Computed values

Calculations on Li4AsH [I4_1/a, #88] with PBE+D3 yield an average volume per atom of 14 Å^3/atom. With DFT (PBEsol), we obtain for cubic HfO2 [Fm-3m, #225] (under 12 GPa) an average volume per atom of 10 Å^3/atom. In the lab, HfO2 (Fm-3m) at ambient pressure shows a volume of 11.15 Å³/atom (diffraction). With PET-OMat-S (machine-learned potential), we obtain for Fe2TeSe [R-3m] an average volume per atom of 16 Å^3/atom. With WC, we obtain for rock-salt GeSe an average volume per atom of 22 Å^3/atom. In the lab, GeSe (Pnma) shows a volume of 22.91 Å³/atom (diffraction). Calculations on CaMg4Y [P-6m2, #187] ((0001) biaxial strain, ε = +0.8%) with WC yield an average volume per atom of 27 Å^3/atom. Calculations on ScTaB2 [Pmn2_1, #31] (+0.75% strain applied along the [010] axis) with PET-MAD-S 1.6 (machine-learned potential) yield an average volume per atom of 12 Å^3/atom. With RPBE, we obtain for RuNi2Sn [Fm-3m, #225] an average volume per atom of 14 Å^3/atom. Calculations on Hf3CN2 [C2/m, #12] (C2/m configuration, 50% heteroatomic pairs) with DFT-LDA yield an average volume per atom of 11 Å^3/atom. With DFT (PBE), we obtain for TaNbO5 [Pm, #6] an average volume per atom of 14 Å^3/atom. With DFT (PBEsol), we obtain for ordered BiTa0.5Nb0.5O4 [Pm, #6] (-1.5% strain applied along the [100] axis) an average volume per atom of 14 Å^3/atom. With DFT-LDA, we obtain for trigonal Te an average volume per atom of 31 Å^3/atom. When it is measured, the volume is 33.77 Å³/atom (diffraction). With DFT (PBEsol), we obtain for CuMnAs [Pmm2, #25] ((001) biaxial strain, ε = +0.5%) an average volume per atom of 14 Å^3/atom. Calculations on ordered TaWSe2.5Te1.5 [P3m1, #156] ((0001) biaxial strain, ε = -1.5%) with PBE+D3(BJ) yield an average volume per atom of 22 Å^3/atom. Calculations on 4H-SiC (+2% strain applied along the [11-20] axis) with GFN1-xTB (tight binding) yield an average volume per atom of 11 Å^3/atom. Measurements on unstrained SiC (R3m) find a volume of 10.33 Å³/atom (diffraction). With DFT (PBE), we obtain for La2SSe2 [P-6m2, #187] ((10-10) biaxial strain, ε = -1.5%) an average volume per atom of 35 Å^3/atom. With DFT-LDA, we obtain for hcp Zr ((0001) biaxial strain, ε = -2.4%) an average volume per atom of 21 Å^3/atom. Experimentally, unstrained Zr (P63/mmc) has a volume of 23.28 Å³/atom (diffraction).